Computed values

Formula	Symmetry	System	Functional	Remark	Result	lab value
gallium antimonide (GaSb)	I-4m2	-	vdW-DF3-opt2	doubtful: it includes the strain energy of another functional's geometry	enthalpy of formation 0.0 eV/atom	GaSb (F-43m): formation enthalpy -45.91 kJ/mol, or -0.2379 eV/atom (298 K, tin solution calorimetry)
NiCuAl2	P4/mmm	(110) surface, 6.1 Å film	SCAN+rVV10	-	N(E) within ~0.2 eV of EF 0.408 states/eV per atom	-
Sr3PtIn3Sn2	P31m	neutral In vacancy, 27-atom cell	WC	-	N(E) within ~0.4 eV of EF 0.497 states/eV per atom	-
Ni-Bi compound NiBi2	Pa-3	(110)-oriented surface, 6.9 Å film	HSE06 hybrid DFT	-	computed band gap Eg 0.0 eV	-
Au-Ag-In compound Au3Ag2In2	C2/m	(100)-oriented surface, 17.7 Å film	r2SCAN meta-GGA	-	computed band gap Eg 0.0 eV	-
TiRhPdGa	I-4m2	neutral Ti-on-Ga antisite, 32-atom cell	r2SCAN meta-GGA	-	average outward displacement of the defect's nearest neighbors 0.009 Å; maximum change in position of a host atom 0.042 Å	-
Nb-Cu-Sn compound NbCuSn	Pnma	(010)-oriented surface, 5.8 Å film	HSE06 hybrid DFT	doubtful: it includes the strain energy of another functional's geometry	specific surface energy 1.6 J m⁻²	-
Mn-Ru-Fe-Al compound MnRuFeAl	R3m	neutral V(Fe), 32-atom cell	HSEsol	-	N(E) within ~0.4 eV of EF 0.324 states/eV per atom; spin polarization near EF -14.40 %; total spin moment per cell 16.02 μB; largest atomic spin magnetic moment 3.923 μB	-
iridium nickel oxide (IrNiO4)	P2/c	(001)-oriented surface, 7.5 Å film	r2SCAN meta-GGA	-	work function 6.1 eV	-
orthorhombic CuGeO3	Pmma	Cl substituting for O (3-fold site), 1 in 24	r²SCAN+D3(BJ)	not the ground state	substitutional energy 1.6 eV	-
barium silver nitride (Ba4Ag2N)	P2_1/m	(010)-oriented surface, 11.5 Å film	optB88-vdW	doubtful: it includes the strain energy of another functional's geometry	specific surface energy 0.4 J m⁻²	-
molybdenum rhenium tin sulfide (Mo2ReSnS8)	Cm	Sb(Mo), 1 in 4	rev-vdW-DF2	-	N(E) within ~0.4 eV of EF 0.245 states/eV per atom	-
cesium gold bromide (Cs5AuBr4)	I4/mmm	(110)-oriented surface, 14.4 Å film	HSE12	doubtful: it includes the strain energy of another functional's geometry	specific surface energy 0.1 J m⁻²	-
calcium platinum zinc silicide (Ca2Pt3ZnSi4)	P-4m2	neutral Zn(Si) (site 3 of 3), 40-atom cell	OFR2	-	N(E) within ~0.4 eV of EF 0.383 states/eV per atom	-
TaRhAl2	P4/mmm	W substituting for Ta, 1 in 8	SevenNet-0 (machine-learned potential)	doubtful: it relaxed to a cell whose proportions differ from the given one's by over 8%	substitutional energy 0.5 eV	-
As4 Ge1 Hg1 Mg1 Pb1	C2	-	GAM	-	atomic volume 30 Å^3/atom	-